Calculated properties

| compound | space group | system | functional | volume [Å³ per atom] | measured |
|---|---|---|---|---|---|
| Ta2MoCo9 | R-3m, No. 166 | uniaxial [0001] strain of +1.6% | DFT (PBEsol) | 11.5 | - |
| wurtzite magnesium selenide | P63mc, No. 186 | - | MACE-MPA-0+D3(BJ) (machine-learned potential) | 26.1 | - |
| Mo4S5SeTe2 | Cm, No. 8 | biaxially strained by +1.5% in the (100) plane | rev-vdW-DF2 | 20.7 | - |
| wadsleyite (magnesium orthosilicate) | Imma, No. 74 | uniaxial [001] strain of +0.5% | rigid-ion Morse (force field) | 9.9 | unstrained Mg2SiO4 (Imma): volume = 9.62 Å³/atom (diffraction) |
| tetragonal VIr | - | biaxially strained by -0.75% in the (001) plane | DFT (PBEsol) | 13.4 | unstrained VIr (P4/mmm): volume = 13.79 Å³/atom (diffraction) |
| Li2MgPb | P63/mmc, No. 194 | - | DFT (PBEsol) | 22.1 | Li2MgPb (Fm-3m): volume = 19.49 Å³/atom (diffraction) |
| GeCSi10 | Cm | - | PET-MAD-S 1.6 (machine-learned potential) | 18.6 | - |
| BaLi2 | P6/mmm, No. 191 | - | DFT (PBEsol) | 36.1 | - |